Computed values

21R-SiC (space group R3m), +6.75% shear strain between [1-100] and [0001] by GFN1-xTB (tight binding) => directionally averaged hole effective mass (harmonic mean) 0.886 m0, strain energy per atom 18.80 meV/atom, τ 7.887 GPa [lab value: unstrained SiC (α, hexagonal, P63mc): hole mass 1 m_e]
AgGa (space group Pm-3m) by GAM => heat of formation -0.07 eV per atom
Au2Pb3 (space group P63/mmc), biaxial ε∥ = +1%, (0001) plane by DFT (r2SCAN) => mean atomic volume 27.2 Å³ per atom
Al2SSe2 (space group Cc), +1% strain applied along the [001] axis by TASK => calculated band gap 4.43 eV
BeAg2GeS4 (space group I-42m), in the BeAg2SnS4 lattice by DFT (LDA) => calculated band gap 0.43 eV
W2AlC (space group P63/mmc) by N12 => electronic DOS in a window of about ±0.2 eV centered on the Fermi energy 0.597 states/eV per atom
CdSnSSe (space group Pmm2) by r²SCAN+rVV10 => d_max from S to its first coordination shell 2.842 angstrom
La2Au6Zn (space group P-3m1) by r²SCAN+rVV10+SOC => heat of formation -0.65 eV per atom
ZnGaF5 (space group Immm), -1.5% strain applied along the [100] axis by DFT (PBEsol) => mean atomic volume 12.7 Å³ per atom
skippenite (Bi2Se2Te) (space group R-3m) by vdW-DF-cx => average electron effective mass 0.14 m0
Zr6FeCd5 (space group Immm), at 2 gigapascals by DFT (r2SCAN) => electronic DOS in a window of about ±0.4 eV centered on the Fermi energy 0.675 states/eV per atom
TaTi5Pt2 (space group P-4m2) by PET-OMat-S (machine-learned potential) => mean atomic volume 16.3 Å³ per atom
KGaPbS4 (space group I-4) by DFT (PBEsol) => lowest zone-centre optic mode frequency (negative when imaginary) 60.98 cm^-1
rocksalt HgO by hybrid DFT (HSE06) => calculated band gap 0.00 eV [lab value: HgO (Pnma): band gap 1.9 eV (powder)]
Lu2TeS (space group P63/mmc) by PET-OMat-S (machine-learned potential) => lowest zone-centre optic mode frequency (negative when imaginary) 57.71 cm^-1
ZnTe, +3.6% shear, axes [110] and [001] by hybrid DFT (HSE06) => calculated band gap 2.02 eV [lab value: unstrained ZnTe (zincblende, F-43m): band gap 2.3 eV]